RPBE gives an isolated sheet of HfSSe [P3m1] (2 layers) an EA of 4.9 eV.
HSE gives a (001) slab of BiO2Rb [C2/c] (7.6 Å film) an EA of 2.0 eV.
GGA-PBEsol gives a neutral Au vacancy (site 1 of 2) in Au3In [Pmmn] (32-atom cell) an average displacement of first-nearest-neighbor atoms away from the defect site of -0.059 Å and a maximum atomic displacement in the host lattice of 0.127 Å.
r²SCAN predicts that ordered Hf0.75Zr0.25C [Pm-3m] has a bulk modulus B_0 of 242 GPa.
GGA-PBE gives NaHg [Cmcm] a cell volume per atom of 27 Å^3/atom. When it is measured, the volume is 25.26 Å³/atom (diffraction).
PET-OMat-S (machine-learned potential) predicts that the (100) surface of ZrGeO4 [I-4m2] (3.9 Å film) has an E_surf of 0.7 J m-2.
GGA-PBEsol gives a neutral H interstitial in HfTa3C4 [R-3m] (under +3% of biaxial strain in the (111) plane, 32-atom cell) an electronic density of states near the Fermi level (within about 0.4 eV) of 0.310 states/eV per atom.
r²SCAN predicts that AlAsIn3P3 [P3m1] has a lattice parameter along the a axis of 4.121 Å and a lattice parameter c of 13.59 Å.
SevenNet-0 (machine-learned potential) gives AlAs2Ga2Sb [Cm] a cell volume per atom of 26 Å^3/atom.
HSE06@PBE predicts that a (110) slab of zinc-blende gallium(III) phosphide [F-43m] (11.7 Å film) has a computed electronic band gap of 1.9 eV. Measurements on bulk GaP (F-43m) find a band gap of 2.27 eV.
AM05 gives Co3RuSi8 [Pm-3m] (remark: doubtful: it includes the strain energy of another functional's geometry) a mixing energy relative to CoSi2 and RuSi2 in the Fm-3m structure of 6.992 meV per atom.
LDA gives fcc cobalt metal a bulk modulus B_0 of 269 GPa. In experiments on it, the bulk modulus is 187 GPa (fcc).